Calculated properties

Task: estimate the PBEsol+D3(BJ) result for rhombohedral ordered GaSe₀.₅S₀.₅ in R3m.
Answer: computed minimum vertical band gap 0.991 eV

Task: estimate the PBEsol result for the (101) surface of beta-BaZn2As2 in I4/mmm (3.9 Å film).
Answer: computed minimum vertical band gap 0.600 eV

Task: estimate the HSE03 result for a (100) slab of tetragonal TiSnO₄ (titanium tin oxide) in I-4m2 (7.7 Å slab).
Answer: computed minimum vertical band gap 4.354 eV

Task: estimate the HSE06@PBE result for CsGaS₂-mC16(001) (8.3 Å slab).
Answer: computed minimum vertical band gap 3.609 eV

Q: What does HSE06 give for a slab model of the (110) surface of ZnGeAs₂ (zinc germanium diarsenide) (~8 Å thick, outermost As replaced by P)?
A: The computed minimum vertical band gap is 1.531 eV.

As measured, ZrO2 (tetragonal, P42/nmc) has a smallest direct gap of 5.87 eV (film, nanostructure, 5 nm layers in Al2O3 nanolaminate, Al2O3 absorption subtracted, optical transmission and reflection).
Q: What does PBE give for tetragonal zirconium oxide(100) (5.4 Å slab)?
A: The computed minimum vertical band gap is 2.643 eV.

Task: estimate the HSE06@PBE result for trigonal ordered CdSe₀.₅Te₀.₅(11-20) in P3m1 (6.7 Å slab).
Answer: computed minimum vertical band gap 2.376 eV

Q: What does HSE06 give for an atomically thin sheet of monoclinic Pb₃SnO₄ (lead tin oxide) in Pm (1 monolayer)?
A: The computed minimum vertical band gap is 3.244 eV.

Q: What does PBE0@PBE give for a (11-20) slab of rhombohedral CaPbTe₂ (calcium lead telluride) in R-3m (6.8 Å slab)?
A: The computed minimum vertical band gap is 1.607 eV.

Q: What does rev-vdW-DF2 give for W3S3TeSe2 in Cm?
A: The computed minimum vertical band gap is 1.155 eV.

Task: estimate the PBE0 result for a (11-20) slab of trigonal SnSi₅ (tin silicide) in P3m1 (6.0 Å film with H-terminated surfaces).
Answer: computed minimum vertical band gap 2.801 eV

As measured, BN (hexagonal (h-BN), P63/mmc) has a smallest direct gap of 6.4 eV (film, 300 K, photocurrent spectroscopy).
Task: estimate the HSE06@PBE result for an atomically thin sheet of r-boron nitride (5L).
Answer: computed minimum vertical band gap 5.526 eV

Task: estimate the HSE06@PBE result for GeSi5 in Imm2.
Answer: computed minimum vertical band gap 1.667 eV

Q: What does LAK give for an atomically thin sheet of trigonal PtS₂ (platinum disulphide) in P-3m1 (2L)?
A: The computed minimum vertical band gap is 1.548 eV.

Q: What does PBEsol give for orthorhombic Al₃As₂Sb in Imm2?
A: The computed minimum vertical band gap is 1.009 eV.

Q: What does PBE+D3 give for a sheet of Janus SnSSe in P3m1 (4 layers)?
A: The computed minimum vertical band gap is 0.751 eV.